Simulation summary

BiScS3 (space group Pnma, #62) was studied in hybrid DFT (HSE06), where its computed least direct gap equals 2.24 eV. tetragonal ADA (ammonium dihydrogen arsenate) was studied in hybrid DFT (HSE06), where its computed least direct gap equals 6.43 eV, its computed band gap with spin-orbit coupling equals 6.31 eV, its density equals 2.27 g/cm³ and its energy above competing phases equals 55 meV/atom. In the lab, it shows a density of 2.311 g/cm³ (298 K). bismutocolumbite (bismuth niobate) was studied in hybrid DFT (HSE06), where its computed least direct gap equals 4.45 eV and its computed band gap with spin-orbit coupling equals 4.09 eV. Experiment gives it a band gap of 3.08 eV (powder, diffuse reflectance). Experiment gives BiNbO4 (P-1) a band gap of 3.36 eV (powder, diffuse reflectance). thortveitite-type scandium pyrogermanate was studied in hybrid DFT (HSE06), where its computed least direct gap equals 6.32 eV.